Q: What does LDA give for Fe2P (P-62m)?
A: The cell length a is 5.564 Å and the c is 3.414 Å.
Measurements on it find a = 5.864, c = 3.46 Å (C22 type, X-ray diffraction).

Task: estimate the LAK result for delafossite LaCuO2 (R-3m).
Answer: cell length a 3.882 Å and c 17.182 Å
In experiments on it, a = 3.833, c = 17.092 Å (delafossite).

Task: estimate the r²SCAN+rVV10 result for hexagonal Laves phase NbFe2.
Answer: cell length a 4.872 Å and c 7.928 Å
As measured, it has a = 4.82, c = 7.87 Å (Laves, phase within Nd-Fe-B magnet alloy).

Task: estimate the r²SCAN+D3 result for CrB-type ZrPt.
Answer: cell length a 3.416 Å, unit-cell parameter b 10.350 Å and c 4.270 Å

Q: What does PBE give for alpha-CaB4O7?
A: The cell length a is 7.944 Å, the unit-cell parameter b is 9.938 Å, the c is 14.569 Å and the lattice angle β is 120.69 degrees.

Task: estimate the RPBE result for rock-salt ThS.
Answer: cell length a 5.747 Å
Measurements on it find a = 5.68 Å (rock-salt).

Task: estimate the BEEF-vdW result for rock-salt CaS (Fm-3m).
Answer: cell length a 5.741 Å
When it is measured, a = 5.695 Å (powder, 298 K).

Task: estimate the rev-vdW-DF2 result for Na7Co2O6 (No. 15).
Answer: cell length a 14.728 Å, unit-cell parameter b 5.733 Å, c 10.523 Å and lattice angle β 105.41 degrees

Q: What does revPBE give for alpha-Ti (P63/mmc)?
A: The cell length a is 2.959 Å and the c is 4.684 Å.
When it is measured, a = 2.95, c = 4.683 Å (α, hcp).

Task: estimate the r²SCAN+D3 result for Li2PbGeS4 (No. 121).
Answer: cell length a 6.491 Å and c 7.770 Å
Experimentally, Li2PbGeS4 (I-42m) has a = 6.522, c = 7.76 Å (tetragonal, 173 K).

Q: What does PBE give for Ce3Ga3Ge2O10S3 (No. 190)?
A: The cell length a is 10.218 Å and the c is 7.457 Å.

Task: estimate the revPBE+D3 result for Ag2VI3O11 (No. 61).
Answer: cell length a 7.134 Å, unit-cell parameter b 35.163 Å and c 7.785 Å

Q: What does r²SCANh give for Cs2ZnSn3Se8 (P212121)?
A: The cell length a is 7.901 Å, the unit-cell parameter b is 13.079 Å and the c is 18.573 Å.
Experimentally, it has a = 7.815, b = 12.653, c = 18.375 Å (293 K, diffraction, on the paper's own axes).

Q: What does optB88-vdW give for B27-TiB?
A: The cell length a is 6.114 Å, the unit-cell parameter b is 3.049 Å and the c is 4.561 Å.
Experiment gives it a = 6.14, c = 4.57 Å (polycrystal, Debye-Scherrer X-ray powder diffraction, on the paper's own axes).

Task: estimate the rVV10 result for CrC6O6 (Pnma).
Answer: cell length a 11.404 Å, unit-cell parameter b 10.860 Å and c 6.156 Å
As measured, it has a = 11.474, b = 10.894, c = 6.189 Å (11 K, diffraction, on the paper's own axes).

Task: estimate the RPBE result for monoclinic ZnAs2.
Answer: cell length a 9.498 Å, unit-cell parameter b 7.883 Å, c 8.234 Å and lattice angle β 102.53 degrees
When it is measured, a = 9.287, b = 7.691, c = 8.01 Å (X-ray diffraction, on the paper's own axes).

Q: What does HSEsol give for Cs3Sb2Br9 (No. 164)?
A: The cell length a is 7.885 Å and the c is 9.650 Å.
Measurements on Cs3Sb2Br9 (P-3m1) find a = 7.896, c = 9.699 Å (trigonal layered halide perovskite, synchrotron powder XRD).

Q: What does BLYP give for RbSc(SeO3)2 (No. 186)?
A: The cell length a is 5.725 Å and the c is 13.144 Å.
When it is measured, a = 5.593, c = 12.233 Å (298 K, diffraction).

Q: What does revTPSS give for La4Cu6MnS10 (P-1)?
A: The cell length a is 6.495 Å, the unit-cell parameter b is 7.295 Å, the c is 8.803 Å, the unit-cell parameter α is 83.20 degrees, the lattice angle β is 74.07 degrees and the lattice angle γ is 89.77 degrees.

Task: estimate the BLYP result for NiO (No. 225).
Answer: cell length a 4.252 Å
As measured, it has a = 4.168 Å (298 K).

Task: estimate the r2SCAN result for K2Ce(PO4)2 (I41/amd).
Answer: cell length a 6.860 Å and c 17.726 Å
Experiment gives it a = 7.032, c = 16.68 Å (diffraction).

Q: What does r²SCANh give for Tl3PS4 (Pnma)?
A: The cell length a is 8.900 Å, the unit-cell parameter b is 10.974 Å and the c is 9.108 Å.
In experiments on Tl3PS4 (Pnma), a = 8.733, b = 10.849, c = 8.959 Å (diffraction, on the paper's own axes).

Task: estimate the SCAN result for V2C (No. 60).
Answer: cell length a 4.495 Å, unit-cell parameter b 5.728 Å and c 4.991 Å
Experimentally, it has a = 4.57, b = 5.742, c = 5.026 Å (diffraction, on the paper's own axes).

Task: estimate the r²SCAN+rVV10 result for Ba2In2Se5 (No. 61).
Answer: cell length a 12.254 Å, unit-cell parameter b 13.684 Å and c 13.190 Å
When Ba2In2Se5 (Pbca) is measured, a = 12.225, b = 13.657, c = 13.182 Å (diffraction, on the paper's own axes).

Task: estimate the revPBE+D3 result for tetragonal CsPb2Br5 (I4/mcm).
Answer: cell length a 8.495 Å and c 15.214 Å
Experimentally, it has a = 8.493, c = 15.179 Å (layered tetragonal, single crystal, 300 K, single-crystal XRD).

Task: estimate the r²SCANh result for stephanite (Ag5SbS4).
Answer: cell length a 7.790 Å, unit-cell parameter b 12.431 Å and c 8.808 Å
In the lab, it shows a = 7.833, b = 12.458, c = 8.527 Å (single crystal, 293 K, single-crystal X-ray diffraction, on the paper's own axes).

Task: estimate the r2SCAN result for NdB6 (No. 221).
Answer: cell length a 4.127 Å
In experiments on it, a = 4.126 Å (260 K, X-ray diffraction).

Task: estimate the MS2 result for Tl4PbTe3 (No. 140).
Answer: cell length a 8.771 Å and c 13.032 Å
Experimentally, it has a = 8.841 Å (tetragonal).

Q: What does revTPSS give for orthorhombic perovskite SmFeO3?
A: The cell length a is 5.654 Å, the unit-cell parameter b is 7.678 Å and the c is 5.357 Å.
Measurements on it find a = 5.591, b = 7.711, c = 5.402 Å (295 K, powder XRD, on the paper's own axes).

Task: estimate the PBEsol result for PdTe2 (P-3m1).
Answer: cell length a 4.043 Å and c 5.058 Å
Experimentally, it has a = 4.037, c = 5.132 Å (merenskyite).

Task: estimate the HSE06 result for ZnSc2S4 (No. 227).
Answer: cell length a 10.506 Å
When it is measured, a = 10.483 Å (spinel).

Q: What does HSEsol give for D019 YAl3?
A: The cell length a is 6.201 Å and the c is 4.620 Å.
As measured, it has a = 6.276, c = 4.582 Å.